Computed values

| Formula | Symmetry | System | expt. | Functional | Volume [Å³ per atom] |
|---|---|---|---|---|---|
| TiO2 | Fd-3m | (001) in-plane biaxial strain of +1.5% | unstrained TiO2 (P42/mnm): volume 10.39 Å³/atom (300 K, diffraction) | DFT (LDA) | 23.9 |
| tetragonal BiOBr | P4/nmm | +1.5% uniaxial strain along [100] | unstrained BiOBr (P4/nmm): volume 20.64 Å³/atom (diffraction) | r2SCAN+D3(BJ) | 21.0 |
| MoAl2 | I41/amd | - | - | PET-OMAD-S (machine-learned potential) | 14.8 |
| Cd2TeSe | Cm | uniaxial strain ε = +1.5% along [010] | - | DFT-PBE | 32.8 |
| InAlO3 | P6_3/mmc | (0001) in-plane biaxial strain of +1% | - | MACE-MPA-0 (machine-learned potential) | 11.4 |
| TiSi | Cmmm | - | - | DFT-PBE | 14.6 |
| LaSbRu2O6 | R32 | - | - | DFT-PBEsol | 11.8 |
| SiC | Pmm2 | - | SiC (R3m): volume 10.36 Å³/atom (diffraction) | DFT (r2SCAN) | 10.6 |